First-principles data

Compound & Space group & System & Theory & Volume per atom [Å³ per atom] & lab value \\
\hline
Ti$_{3}$Nb$_{2}$HfN$_{6}$ & P312, No. 149 & - & DFT (LDA) & 10 & - \\
In$_{2}$MgTe$_{4}$ & P$\bar{4}$2m, No. 111 & - & DFT-PBEsol & 35 & - \\
Ge$_{4}$S$_{5}$Te$_{3}$ & P3m1, No. 156 & - & r2SCAN+rVV10 & 23 & - \\
WMo2S5Te & P3m1 & -0.5% biaxial strain in the (0001) plane & DFT (LDA) & 18 & - \\
Zn$_{3}$Mg$_{2}$STe$_{4}$ & R3m, No. 160 & - & DFT-PBEsol & 28 & - \\
MgGeN$_{2}$ & R$\bar{3}$m, No. 166 & - & SOGGA & 14 & - \\
CuAgHf$_{4}$ & P4/mmm, No. 123 & - & DFT-HSE06 & 20 & - \\
W$_{3}$FeV$_{4}$ & Im$\bar{3}$m, No. 229 & - & HISS & 14 & - \\
GaHf$_{2}$ & I4/mcm, No. 140 & - & MACE-MPA-0 (machine-learned potential) & 20 & volume 19.74 Å³/atom (diffraction) \\
MoTeS$_{4}$ & P2/m, No. 10 & - & r2SCAN+rVV10 & 23 & - \\
CuNiTiSi$_{2}$ & I$\bar{4}$m2, No. 119 & - & TM & 13 & - \\
CrMgCa$_{2}$O$_{6}$ & I4/m, No. 87 & - & DFT-HSE06 & 11 & - \\
Ta8CoSi3 & P422 & - & DFT (LDA) & 15 & - \\
RuLaSi$_{3}$ & Fmm2, No. 42 & - & SOGGA & 18 & - \\
Sr$_{3}$SeTe$_{2}$ & P$\bar{3}$m1, No. 164 & - & MACE-MPA-0 (machine-learned potential) & 36 & - \\
HfBe$_{5}$ & P6/mmm, No. 191 & - & HISS & 10 & - \\
PbSn$_{5}$S$_{2}$Se$_{2}$Te$_{2}$ & Amm2, No. 38 & - & r2SCAN+SOC & 29 & - \\
BaRu2GeAs & I4mm & - & DFT-r2SCAN & 21 & - \\
MoF$_{2}$Cl$_{2}$ & P2/c, No. 13 & at p = 4.5 GPa & vdW-DF2 & 18 & - \\
GeSiO$_{4}$ & Cmmm, No. 65 & at p = 9 GPa & DFT-r2SCAN & 8 & - \\
Cd$_{5}$Zn$_{2}$Te$_{7}$ & Imm2, No. 44 & - & DFT-PBEsol & 32 & - \\
SnAg$_{2}$MgSe$_{4}$ & I$\bar{4}$, No. 82 & - & DFT-r2SCAN & 27 & - \\
Hg3BiClI2 & Pm & - & AM05 & 34 & - \\
BiCa$_{2}$Sb$_{2}$ & Immm, No. 71 & (100) biaxial strain, ε = +2.4% & rMS-RPBEl & 32 & - \\